CaAlH5 (P21/c): theory against experiment

Volume
- calculated, DFT (r2SCAN): 9.91 Å³/atom
- expt.: 10.15 Å³/atom (diffraction)